Simulation summary

crystal; symmetry; case; theory; result; experimental value
Ba2InVO6; P4/mmm; on the lattice of Ba2InNbO6; DFT (PBE); calculated bandgap 0.00 eV; -
violarite (Ni₂FeS₄); -; +1.5% biaxial strain parallel to (111); DFT (PBEsol); "lattice constant a 9.286 Å; mass per unit volume 5.005 g/cm^3; mean NN distance 2.144 Å; shortest Fe–X distance (X in the first shell) 2.092 Å; maximum distance from Fe to its first-shell neighbors 2.094 Å; lattice strain perpendicular to the (111) planes -1.661 %"; "unstrained Ni2FeS4 (violarite, spinel type, Fd-3m): density 4.725 g/cm³ (298 K, X-ray diffraction); unstrained Ni2FeS4 (cubic, Fd-3m): a = 9.464 Å"
Fe (elemental iron); Im3̄m; -0.8% biaxial strain parallel to (001); DFT-LDA; cell volume per atom 10.3 A^3/atom; unstrained Fe (Im-3m): volume 11.77 Å³/atom (300 K, diffraction)
Ti₃NbO₈; P2/m; -; r2SCAN meta-GGA; "shortest O–X distance (X in the first shell) 1.939 Å; maximum distance from O to its first-shell neighbors 2.027 Å"; -